Computed values

B3LYP gives a neutral sulfur monovacancy (next to 1 Sn and 2 Zr) in ZrSn3S3Se5 [#6] (cell size N_atoms = 24) a theoretical largest eigenvalue gap in the neighborhood of the Fermi level of 1.232 eV and a theoretical gap between the highest occupied and lowest unoccupied levels of 1.232 eV.
hybrid DFT (HSE06) gives the wurtzite indium(III) antimonide(10-10) surface (t_film = 8.0 Å) an ionisation energy of 4.93 eV. Experiment gives InSb (F-43m) an ionisation energy of 4.9 eV.
DFT (PBE) predicts that a neutral Si vacancy (site 7 of 7) in SnGe2Si7 [Cm] (30-atom cell) has an average outward movement of the atoms coordinating the defect site of -0.288 angstrom and a maximum host-atom displacement Δr_max of 0.468 angstrom.
DFT (PBEsol) predicts that Bi substituting for Te in wurtzite ZnTe [P63mc] (1 in 18) has a theoretical largest eigenvalue gap in the neighborhood of the Fermi level of 1.033 eV and a theoretical gap between the highest occupied and lowest unoccupied levels of 0.000 eV. When ZnTe (P63mc) is measured, the band gap is 2.3 eV (nanostructure, micro-photoluminescence of single nanowires at room temperature).
PET-MAD-S 1.6 (machine-learned potential) predicts that the face-centered cubic ruthenium metal(311) surface (t_film = 4.6 Å) has a γ_surf of 2.96 J/m2.
DFT (PBEsol) predicts that a (110)-oriented surface of divanadium nitride (V2N) [#141] (t_film = 7.0 Å) has a theoretical Eg of 0.00 eV.
DFT (r2SCAN) gives L12 PtAu3 [#221] a lattice constant a of 4.077 angstrom.
rev-vdW-DF2 gives a sheet of Sn2SSe [Amm2] (1 layer) (remark: doubtful) a theoretical Eg (direct) of 1.030 eV.
DFT (PBE) predicts that neutral hydrogen in an interstitial position in indium(III) nitride (InN) [#139] ((001)-oriented, in-plane biaxial strain of -0.75%, supercell size 32 atoms) has a maximum host-atom displacement Δr_max of 0.251 angstrom.
DFT (PBE) gives the rock-salt hafnium mononitride(110) surface (t_film = 4.8 Å) (remark: doubtful: it includes the strain energy of another functional's geometry) a γ_surf of 2.86 J/m2.
PET-OMat-S (machine-learned potential) gives a neutral titanium-on-gallium antisite in Ti2GaAs3 [#187] (24-atom simulation cell, with respect to the elemental phases) a defect formation enthalpy ΔHf of -1.27 eV.
DFT (PBE) predicts that a (110)-oriented surface of indium metal (In) [#229] (t_film = 21.5 Å) has a mean NN distance of 3.256 angstrom, a film thickness (nucleus to nucleus) of 18.65 angstrom and a minimum interatomic distance of 3.229 angstrom.
MACE-MPA-0 (machine-learned potential) predicts that the ordered Mg0.5Zn0.5O(10-10) surface [#166] (t_film = 5.2 Å) has a γ_surf of 1.44 J/m2.
r2SCAN+D4 gives a substitutional magnesium impurity at the gallium site (site 3 of 4) in ordered In0.5Ga0.5Se [#6] (sublattice concentration 1/8) a theoretical largest eigenvalue gap in the neighborhood of the Fermi level of 0.737 eV and a theoretical gap between the highest occupied and lowest unoccupied levels of 0.000 eV.
DFT (PBE) gives a substitutional germanium impurity at the silicon site (next to 2 Mo, 5 Si and 3 W) in W2MoSi6 [#71] (5.56% Ge substitution) a lattice constant a of 3.233 angstrom, a cell length b of 7.890 angstrom, a c of 9.699 angstrom, a ⟨dNN⟩ (dopant site, 10-fold coordination) of 2.660 angstrom and a per-atom volume change ΔV/V0 of 0.696 %.
HSE06+D3(BJ) gives ordered In0.5Ga0.5P0.5Sb0.5 [#25] (remark: doubtful: it includes the strain energy of another functional's geometry) an enthalpy of mixing ΔH_mix from the P-4m2 end members In2PSb and Ga2PSb of 20.08 meV atom⁻¹.
DFT (PBEsol) gives the TiNb3Ru6Al2(10-10) surface [#164] (t_film = 3.8 Å) a mean density of states in a window of roughly ±0.2 eV centred on EF of 0.898 states/eV per atom.
MACE-MPA-0 (machine-learned potential) predicts that ordered Na0.5Li0.5CuO [#71] (remark: doubtful: the cell and its end members may not have kept one structure) has an enthalpy of mixing ΔH_mix from the I4/mmm end members LiCuO and NaCuO of 45.49 meV atom⁻¹.
DFT (r2SCAN) predicts that the zinc-blende gallium bismide(110) surface (t_film = 9.0 Å) has a theoretical Eg (direct) of 0.371 eV.
PBE+D3(BJ) predicts that a sheet of Bi2Sb2S3Te3 [Cm] (1 layer) has a cleavage energy Ecl of 0.39 J/m2.
MACE-MPA-0 (machine-learned potential) gives Rh2Co7Ag3 [P3m1] a C44 of 39.53 GPa and a polycrystalline Poisson's ratio ν (Hill average) of 0.332.
DFT (PBE) gives ordered Al0.25In0.75P0.5As0.5 [#42] a mean atomic volume of 26.3 Å³/atom.
RPBE gives a (110)-oriented surface of tiemannite (mercuric selenide) (t_film = 4.4 Å) an ionisation energy of 5.22 eV. Measurements on HgSe (F-43m) find an ionisation energy of 5.8 eV (photoelectric threshold).
DFT (PBEsol) predicts that Ir2Cu [#140] has a mean density of states in a window of roughly ±0.2 eV centred on EF of 1.417 states/eV per atom.
PET-OMat-S (machine-learned potential) predicts that the TiMoSi2(010) surface [#187] (t_film = 5.8 Å) has a γ_surf of 1.84 J/m2.
DFT (r2SCAN) predicts that a substitutional gallium impurity at the germanium site in Mg2TiGeO6 [#146] (sublattice concentration 1/4) has a substitution energy E_sub of 1.90 eV.
DFT (PBEsol) gives the In2GaAs3(100) surface [#44] (t_film = 6.3 Å) a theoretical Eg (direct) of 0.792 eV.
PET-OMat-S (machine-learned potential) gives a substitutional gallium impurity at the tin site in ordered Sn0.1Ge0.9 [#160] (sublattice concentration 1/4) a substitution energy E_sub of -0.22 eV.
DFT (PBE) gives theta-Al2O3 [C2/m] a polycrystalline shear modulus in the Voigt-Reuss-Hill approximation of 101.2 GPa and a polycrystalline Young's modulus (Hill) of 256.7 GPa. Experiment gives Al2O3 (R-3c) a shear modulus of 163.2 GPa (295 K, Voigt-Reuss-Hill average of measured elastic constants). Experiment gives Al2O3 (α (corundum), R-3c) a Young's modulus of 386 GPa (ceramic, 99.9% pure).
DFT (r2SCAN) predicts that ordered Mg0.25Cd0.25Zn0.5O [#38] has a mean atomic volume of 13.5 Å³/atom.
DFT (LDA) predicts that a (100) film of RuCoSi2 (about 9 Å thick, with Pt for the outermost Ru) has a magnetic moment of 0.00 Bohr magnetons per atom.
non-SCC DFTB (tight binding) gives a (11-20)-oriented surface of carborundum (SiC) [#160] (t_film = 7.7 Å) a γ_surf of 2.48 J/m2. In the lab, SiC (hexagonal, P63mc) shows a mean surface energy of 3 J/m².